Q: What does r2SCAN give for TlBiTe2 (thallium bismuth telluride) (No. 160)?
A: The density is 7.667 g/cm³, the mean distance to the nearest neighbour is 3.215 Å, the lattice constant a is 4.495 Å, the lattice constant c is 24.83 Å and the mean distance from the Tl site to its 6 nearest neighbours is 3.490 Å.
In experiments on TlBiTe2 (R-3m), the density is 8.06 g/cm³.

Task: estimate the r2SCAN result for Sc4PSb3 (No. 65).
Answer: volume 23.7 Å³/atom

Q: What does rev-vdW-DF2 give for Ba2LaNbO6 (No. 12)?
A: The volume is 16.1 Å³/atom.
As measured, Ba2LaNbO6 (C2/m) has a volume of 16.10 Å³/atom (diffraction).

Q: What does PBEsol give for La5Si (No. 65)?
A: The longitudinal speed of sound in a polycrystal is 3.145 km/s, the transverse speed of sound in a polycrystal is 1.763 km/s and the elastic Debye temperature is 189.2 K.

Q: What does r2SCAN+rVV10 give for Na3TeH (No. 221)?
A: The volume is 20.7 Å³/atom.

Task: estimate the DD-r2SCANH result for LaBiO2Se (No. 11) (+1.5% uniaxial strain along [001]).
Answer: calculated band gap 3.43 eV

Task: estimate the r2SCAN result for KNa3C4N4 (Fmm2).
Answer: density 1.690 g/cm³, mean distance to the nearest neighbour 1.638 Å, lattice constant a 7.601 Å, lattice constant b 11.31 Å, lattice constant c 9.698 Å and mean distance from Na to its 8 nearest neighbours 2.737 Å

Task: estimate the LDA result for MnSi2 (manganese disilicide) (No. 225).
Answer: calculated band gap 0.00 eV

Q: What does PBEsol on HSE06 bands with spin–orbit coupling give for BeZnS2 (No. 156) (-2% uniaxial strain along [1-100])?
A: The electron mobility at 300 K (mean over directions) is 97.83 cm²/(V s), the electron mobility at 300 K (along the stress) is 57.50 cm²/(V s), the electron mobility at 300 K (across the stress, on average) is 118.0 cm²/(V s), the hole mobility at 300 K (mean over directions) is 67.87 cm²/(V s), the hole mobility at 300 K (along the stress) is 122.2 cm²/(V s) and the hole mobility at 300 K (across the stress, on average) is 40.68 cm²/(V s).

Task: estimate the PBEsol result for Ag2ZnSnS4 (I-42m).
Answer: volume 22.2 Å³/atom

Q: What does MVS give for SrAl2S2Se2 (No. 66)?
A: The electron effective mass is 0.74 m_e.

Task: estimate the PBEsol+D3(BJ) result for Cd4ZnTe5 (No. 160).
Answer: formation energy -0.27 eV/atom

Task: estimate the SevenNet-l3i5 (machine-learned potential) result for NbPtCu2 (No. 123) (remark: doubtful: it relaxed to a cell whose proportions differ from the given one's by over 8%).
Answer: bulk modulus 143 GPa

Q: What does HSE06+D3(BJ) give for VSe2 (vanadium diselenide) (No. 194) (on the lattice of VS2)?
A: The lowest optical phonon at the zone centre (negative if imaginary) is 53.08 cm⁻¹.

Task: estimate the rMS-RPBEl result for CsZnTlF4 (No. 107).
Answer: volume 20.6 Å³/atom

Q: What does PBEsol give for Nb2WAlC2 (No. 186)?
A: The resistivity at 300 K is 53.4 μΩ cm.

Task: estimate the r2SCAN result for Pb2Sn2Te3Se (Cm).
Answer: mean distance from Te to its 6 nearest neighbours 3.221 Å

Task: estimate the PBEsol result for SrMg2SbBi (No. 156) (remark: doubtful).
Answer: mean electronic relative permittivity 11.49 and long-wavelength refractive index (mean over directions) 3.390

Q: What does GW (G₀W₀@HSE06) give for CdS (cadmium sulfide) (No. 136)?
A: The calculated smallest direct gap is 2.618 eV.
Measurements on CdS (P63mc) find a band gap of 2.4 eV (295 K).

Q: What does r2SCAN give for Sc4TiO8 (C2/m) (-0.75% biaxial strain in the (010) plane) (remark: without LO-TO splitting)?
A: The highest zone-center phonon is 720 cm-1.

Task: estimate the PBEsol result for PtAu2Cu9 (No. 164).
Answer: elastic constant C33 308.8 GPa, elastic constant C44 60.00 GPa, Poisson's ratio (Hill average) 0.333, longitudinal speed of sound in a polycrystal 4.622 km/s, transverse speed of sound in a polycrystal 2.313 km/s and elastic Debye temperature 331.7 K

Task: estimate the r2SCAN result for MgCd2ZnSe4 (No. 6) (at 0.5 GPa).
Answer: longest distance from Mg to its first shell of neighbours 2.614 Å and change in volume -0.909 %

Q: What does sX-LDA give for Be2ZnCdTe4 (No. 6)?
A: The calculated band gap is 2.20 eV.

Q: What does EAM (force field) give for TaMo5 (No. 12)?
A: The shear modulus (Hill average) is 113.8 GPa, the Young's modulus (Hill average) is 297.1 GPa, the Poisson's ratio (Hill average) is 0.306, the longitudinal speed of sound in a polycrystal is 5.954 km/s, the transverse speed of sound in a polycrystal is 3.149 km/s and the elastic Debye temperature is 416.4 K.

Task: estimate the HSE06 result for SnPbGe2 (Pmc21).
Answer: density of states within about 0.2 eV of the Fermi level 0.041 states/eV per atom

Task: estimate the MACE-MPA-0 (machine-learned potential) result for Cd2Zn3Te5 (I-4m2) (+3.6% shear strain between [100] and [001]).
Answer: lowest optical phonon at the zone centre (negative if imaginary) 30.35 cm⁻¹

Q: What does rev-vdW-DF2 give for Cd5SSeTe3 (R3m) (remark: doubtful: it includes the strain energy of another functional's geometry)?
A: The formation energy is -0.45 eV/atom.

Q: What does PBEsol give for Fe5Ni (P4/mmm) (+1.5% uniaxial strain along [001]) (remark: not the ground state)?
A: The density of states within about 0.2 eV of the Fermi level is 0.904 states/eV per atom, the spin polarisation near the Fermi level is 8.92 %, the largest spin moment on one atom is 2.364 μB, the energy relative to the unstrained cell is 1.877 meV/atom and the uniaxial stress, positive in tension is 3.859 GPa.

Task: estimate the WC result for V3Pd2 (No. 139).
Answer: density of states within about 0.4 eV of the Fermi level 0.908 states/eV per atom

Task: estimate the AM05 result for MgLaZnIn2 (No. 107).
Answer: volume 23.7 Å³/atom

Task: estimate the r2SCAN result for BaAu2GaGe (I-4m2).
Answer: volume 23.2 Å³/atom

Q: What does LDA give for HfSc3Co2 (No. 42)?
A: The density of states within about 0.2 eV of the Fermi level is 1.270 states/eV per atom.